DFT (r2SCAN) gives Sr2AlNbO6 in #225 a formation energy per atom of -3.3 eV atom⁻¹.
hybrid DFT (HSE06) predicts that Cs4Cu4Te3Se in #8 (-1.5% uniaxial strain along [100]) has a theoretical band gap E_g of 2.6 eV.
CHGNet 0.3.0 (machine-learned potential) gives AgPb2Br5 in #15 (at 0.5 GPa) (remark: doubtful: it relaxed to a cell whose proportions differ from the given one's by over 8%) a mean atomic volume of 31 A^3/atom. When AgPb2Br5 (C2/c) at ambient pressure is measured, the volume is 29.22 Å³/atom (diffraction).
DFT (PBEsol) gives NbZnPt2 in #123 a mean atomic volume of 15 A^3/atom.